HfTi3Rh4As4 (P-43m) by r²SCAN+rVV10 → hole effective mass (harmonic mean over directions) 0.477 m₀, mixing enthalpy with respect to F-43m TiRhAs and F-43m HfRhAs 6.781 meV atom⁻¹
calcium telluride (CaTe) (P6_3/mmc, #194) by MACE-MPA-0 (machine-learned potential) → volume 33.2 Å3/atom; vs measured: CaTe (Fm-3m): volume = 31.93 Å³/atom (diffraction)
CdGaSbS (R3m, #160), under biaxial strain of -1.6% in the (11-20) plane by HSE → ε_⊥ (normal to the (11-20) plane) 1.108 %
Na2TaBiO6 (R3), at 4 GPa by r²SCAN (remark: without LO-TO splitting) → highest phonon wavenumber at q = 0 (without LO–TO splitting) 852 cm⁻¹
CaMgSe2 (P4/mmm) by GLLB-SC (remark: doubtful) → CBM effective mass 0.33 m₀
potassium gold phosphide (KAu2P2) (I4/mmm, #139) by r²SCAN → density of states within about 0.2 eV of the Fermi energy 0.233 states/eV per atom, Drude plasma energy ħω_p averaged over directions 4.377 eV, free-carrier plasma energy in the ab plane 4.003 eV, Drude plasma frequency for light polarized along c 5.043 eV, bulk resistivity × MFP, directional mean 20.50 10⁻¹⁶ Ω m², basal-plane ρλ 24.40 10⁻¹⁶ Ω m²
Ba-Ga compound BaGa (R-3m, #166), -3% axial strain in the [11-20] direction by r²SCAN (remark: without LO-TO splitting) → highest phonon wavenumber at q = 0 (without LO–TO splitting) 225 cm⁻¹
α-ThSi2-type LaGe2, +1.5% axial strain in the [001] direction by HSE → volume 24.1 Å3/atom